First-principles data

When Pb5S2SeTe2 (I4mm, tetragonal) (+0.8% biaxial strain in the (110) plane) is calculated with DFT (PBEsol), the elastic strain energy is 1.137 meV/atom and the avg. in-plane stress (+ = tension) is 0.787 GPa. We ran hybrid DFT (HSE06) on Cu2ZnGeS2Te2 (C2) and found that its theoretical energy band gap is 1.04 eV. When Zr5FeZn4 (P4/mmm) is calculated with DFT (PBEsol), the mean atomic volume is 17.4 Å³/atom. We ran hybrid DFT (HSE06) on RuAgF6 (P-31c) (at 5 GPa) and found that its mean atomic volume is 13.4 Å³/atom. When B6CNa (Amm2, orthorhombic) is calculated with hybrid DFT (HSE06), the theoretical energy band gap is 2.40 eV. We ran MACE-MPA-0 (machine-learned potential) on Ca4Ni4Ga (C2/m) and found that its mean atomic volume is 20.9 Å³/atom. We ran RPA@PBEsol on Co2MnGa (P4/mmm) (started as P4/mmm (form 1)) (remark: doubtful: it includes the strain energy of another functional's geometry) and found that its heat of formation is -0.17 eV/atom. Experimentally, Co2MnGa (Fm-3m) has a formation enthalpy of -120 kJ/mol (powder, 298 K, high-temperature direct synthesis calorimetry). When Hg2Mg5S7 (I-4m2) is calculated with hybrid DFT (HSE06), the theoretical direct band gap is 2.047 eV, the directionally averaged hole effective mass (harmonic mean) is 0.754 mₑ, the Hill shear modulus is 19.90 GPa, the Hill Young's modulus EH is 53.69 GPa, the single-crystal elastic constant C11 is 92.44 GPa and the single-crystal elastic constant C12 is 34.70 GPa.